Calculated properties

[DFT-HSE06] CdO in Fm-3m: volume per atom = 13.0 A^3/atom; vs experimental value: volume = 12.94 Å³/atom (diffraction)
[r2SCAN0] rock-salt strontium selenide: volume per atom = 30.6 A^3/atom; vs experimental value: volume = 30.23 Å³/atom (diffraction)
[r2SCAN+D4] orthorhombic chrome carbide in Pnma, orthorhombic: volume per atom = 8.8 A^3/atom; vs experimental value: volume = 8.98 Å³/atom (diffraction)
[revPBE+D3] orthorhombic NaSc(SeO3)2 in Pnma, orthorhombic: volume per atom = 14.3 A^3/atom; vs experimental value: volume = 14.24 Å³/atom (298 K, diffraction)
[r2SCANh] monoclinic CsBiGeS4 in P21/c, monoclinic: volume per atom = 29.8 A^3/atom; vs experimental value: volume = 28.72 Å³/atom (153 K, diffraction)
[HSEsol] monoclinic lithium orthoborate in P21/c, monoclinic: volume per atom = 8.4 A^3/atom; vs experimental value: volume = 8.74 Å³/atom (diffraction)
[RPBE] orthorhombic KAg11V4O16 in Pbca, orthorhombic (remark: it relaxed far from the starting structure): volume per atom = 20.0 A^3/atom
[r2SCANh] tetragonal Cr5B3 in I4/mcm, tetragonal: volume per atom = 9.2 A^3/atom; vs experimental value: volume = 9.91 Å³/atom (diffraction)
[optB86b-vdW] tetragonal erbium phosphate: volume per atom = 11.7 A^3/atom; vs experimental value: volume = 11.73 Å³/atom (diffraction)
[DFT (LDA)] α-beryllium bromide: volume per atom = 24.4 A^3/atom; vs experimental value: volume = 26.77 Å³/atom (diffraction)
[DFT-HSE06] CsPbI2Br in Pnma: volume per atom = 46.2 A^3/atom; vs experimental value: CsPbI2Br (P21/m): volume = 48.16 Å³/atom (295 K, diffraction)
[DFT-HSE06] cubic Ru2MnGe in Fm-3m, cubic: volume per atom = 13.3 A^3/atom